Computed values

## CuGaI4 (I-4)
HSE06+D3 results
volume per atom: 33.8 Å³/atom
measured: volume 35.91 Å³/atom (diffraction)

## TiTeS (P3m1)
rev-vdW-DF2 results
volume per atom: 23.5 Å³/atom

## Ba3Lu2O5Se (P4/mmm)
PBEsol results
volume per atom: 19.1 Å³/atom

## NaRh2ZnSb (I4/mmm)
r2SCAN+rVV10 results
volume per atom: 18.0 Å³/atom